Computed values

crystal & symmetry & case & theory & remark & result & lab value \\
\hline
Sn2Nb2O7 & C2/m & - & DFT (r2SCAN) & doubtful & electron effective mass 1.24 m₀ & - \\
Pd4Ag2AlZn & P4/mmm & - & hybrid DFT (HSE06) & - & compression modulus 133 GPa & - \\
BaZnInGa2 & Imm2 & - & HSE12s & - & mean atomic volume 24.3 A^3/atom & - \\
RbPrSe2 & R-3m & at 0.5 GPa & mBEEF & doubtful & near-Fermi-level density of states (DOS, window half-width ≈ 0.2 eV) 0.944 states/eV per atom & - \\
Cs2BaF4 & I4/mmm & - & RS-DDH & - & calculated E_gap 9.41 eV & - \\
BaIn2O4 & R-3m & +5.4% shear strain between [1-100] and [11-20] & rev-vdW-DF2 & - & electron effective mass 0.37 m₀ & - \\
PbTiAs2O8 & C2/m & on the lattice of BaTiAs2O8 & HSE06+BSE & - & ground-state direct-exciton binding energy 1.014 eV; reflectance at 589 nm 12.96 %; real part of the complex refractive index at 589 nm 2.125 & - \\
Mg4Pd3Cu & Fmmm & - & DFT (r2SCAN) & - & near-Fermi-level density of states (DOS, window half-width ≈ 0.4 eV) 0.335 states/eV per atom & - \\
ScSiTe3 & R-3 & - & HSE06+D3 & - & calculated E_gap 1.31 eV & - \\
In4AlP4Sb & Imm2 & +3% biaxial strain in the (001) plane, other dimensions held & GFN1-xTB (tight binding) & - & E(ε) − E(0) 19.80 meV atom⁻¹; mean in-plane normal stress in the tension-positive convention 3.739 GPa & - \\
AgInAl2Te4 & I-4 & - & DFT-PBEsol & - & near-Fermi-level density of states (DOS, window half-width ≈ 0.2 eV) 0.088 states/eV per atom & - \\
SbOCl & P4/nmm & - & r2SCAN+D3(BJ) & - & mean atomic volume 17.6 A^3/atom & SbOCl (P21/c): volume = 22.66 Å³/atom (diffraction) \\
Cu7Pb & Fm-3m & - & vdW-DF2 & - & near-Fermi-level density of states (DOS, window half-width ≈ 0.2 eV) 0.287 states/eV per atom; G_VRH 24.00 GPa; E_VRH 66.24 GPa; single-crystal elastic constant C11 106.8 GPa; single-crystal elastic constant C12 84.61 GPa; single-crystal elastic constant C44 39.93 GPa & - \\
Lu4PdPtN4 & Cmmm & - & DFT-PBEsol & - & near-Fermi-level density of states (DOS, window half-width ≈ 0.2 eV) 0.116 states/eV per atom & - \\
Co8Cu & I4/mmm & - & PET-OMat-S (machine-learned potential) & - & single-crystal elastic constant C44 128.2 GPa; νH 0.290; aggregate compressional wave velocity VP 5.638 km s⁻¹; polycrystalline transverse sound velocity 3.065 km s⁻¹; Debye characteristic temperature from elastic data 458.6 K & - \\
SnO2 & Pbca & - & hybrid DFT (HSE06) & - & calculated direct band gap 3.021 eV & SnO2 (rutile, P42/mnm): band gap = 3.8 eV (powder, UV-vis-NIR diffuse reflectance) \\